Calculated properties

Formula  Symmetry  System  experiment  Method  Remark  Result
wurtzite gallium phosphide(10-10)  P63mc  10.1 Å film  GaP (zinc-blende, F-43m): surface energy 1.9 J/m² ((110) face)  r²SCAN  doubtful: it includes the strain energy of another functional's geometry  E_surf 0.78 J/m2
MnP-type chromium phosphide  -  -  -  optB88-vdW  -  calculated band gap 0.00 eV
hexagonal FeMnSb  P-62m  -  -  PBEsol  -  mean atomic volume 15.0 Å3/atom
monoclinic As5Ga2In4P  Cm  -  -  PBE  -  mean atomic volume 27.3 Å3/atom
monoclinic zinc metastannate(100)  C2/m  19.0 Å film  -  SevenNet-0 (machine-learned potential)  -  E_surf 0.56 J/m2
Si2CGe  P3m1  -  -  r²SCAN  -  DOS near EF (about ±0.2 eV) 0.222 states/eV per atom; average vF 5.474 10⁵ m/s
wurtzite aluminum nitride  P63mc  neutral missing nitrogen atom (v_N), 48-atom cell  -  r²SCAN  -  avg. 1NN radial relaxation around the defect (+ outward, − inward) -0.013 Å; largest atomic shift in the host crystal 0.088 Å
M'-type yttrium tantalate  -  -  YTaO4 (C2/c): band gap 5.0 eV (transmittance)  PBE0@PBE  -  calculated smallest valence-to-conduction band gap at the same k-point 7.047 eV
CuPt-ordered AsGa2P(11-20)  -  7.8 Å film  -  r²SCAN  -  VBM depth below vacuum 5.43 eV
scheelite hafnium germanate(001)  -  10.5 Å film  -  SevenNet-l3i5 (machine-learned potential)  -  E_surf 0.89 J/m2
triclinic C3Hf4N5Zr4  P1  neutral missing zirconium atom (v_Zr) (site 2 of 4), 32-atom cell  -  r2SCAN+D3(BJ)  -  DOS near EF (about ±0.4 eV) 0.196 states/eV per atom
ZrTiO4  I-4m2  (100) surface, 7.8 Å film  bulk ZrTiO4 (alloy, Pbcn): band gap 3.65 eV (diffuse reflectance at room temperature)  PBEsol  -  calculated smallest valence-to-conduction band gap at the same k-point 3.127 eV
orthorhombic HfMoSi(100)  Pnma  6.9 Å film  -  PBEsol  -  E_surf 3.21 J/m2
In3GaS6  R3  Sn substituting for In (site 3 of 3), 1 in 9  -  PBEsol  -  lattice constant a 6.470 Å; c-axis lattice parameter 17.46 Å; ⟨dNN⟩ (dopant site, 6-fold coordination) 2.644 Å; per-atom volume change ΔV/V0 1.011 %
rhombohedral manganese selenide  R-3m  neutral manganese-on-selenium antisite (Mn_Se), 28-atom cell  -  PBE  -  avg. 1NN radial relaxation around the defect (+ outward, − inward) -0.410 Å; largest atomic shift in the host crystal 1.207 Å
rhombohedral GePt2SiTi2  R3m  -  -  PET-OMat-S (machine-learned potential)  -  polycrystalline shear modulus in the Voigt-Reuss-Hill approximation 62.74 GPa; VRH Young's modulus 166.3 GPa; elastic tensor component C11 254.3 GPa; elastic tensor component C12 117.7 GPa; elastic tensor component C13 103.6 GPa; elastic tensor component C33 266.9 GPa
L10 AgAu(101)  -  14.4 Å film  -  PBE  -  mean nearest-neighbour (NN) spacing 2.906 Å; slab thickness d between the centres of the outermost atoms 12.03 Å; smallest interatomic separation 2.891 Å
CNb2S MAX phase  -  -  -  r²SCAN  doubtful: it includes the strain energy of another functional's geometry  E_form -0.97 eV per atom
trigonal AlAs2Ga(11-20)  P3m1  4.0 Å film  -  HSE06  -  calculated band gap 2.63 eV
rhombohedral CNTi2  R-3m  -  -  r²SCAN  -  mean atomic volume 9.8 Å3/atom
Zn2SeTe  P-4m2  -  -  SevenNet-l3i5 (machine-learned potential)  -  elastic tensor component C44 30.06 GPa; Poisson's ratio (Voigt–Reuss–Hill average) 0.324; longitudinal wave speed cL in a polycrystal 3.873 km s⁻¹; vt (polycrystal) 1.977 km s⁻¹; ΘD (elastic) 221.2 K
orthorhombic N2NbV(110)  Cmc21  11.8 Å film  -  PET-OMat-S (machine-learned potential)  -  E_surf 2.64 J/m2
cubic NTi3Zn3  Fd-3m  neutral missing zinc atom (v_Zn) (6-fold site), 28-atom cell, from the pure elements  -  PBE  doubtful: it includes the strain energy of another functional's geometry  E_f 1.72 eV
monoclinic AlAs2Ga3PSb  Pm  -  -  r²SCAN  doubtful: it includes the strain energy of another functional's geometry  ΔH_mix relative to Ga3AlP2As2 (Pm) and Ga3AlSb2As2 (Pm) 12.53 meV atom⁻¹